Computed values

Within LDA, beta-quartz O<sub>2</sub>Si is found to have an atomic volume of 13.6 Å³/atom. In experiments on it, the volume is 13.23 Å³/atom (diffraction).
2H-CSi (P6<sub>3</sub>mc, #186) (-1% [0001] uniaxial strain) was studied in PBEsol, where its atomic volume equals 10.3 Å³/atom. As measured, unstrained CSi (P63mc) has a volume of 10.34 Å³/atom (diffraction).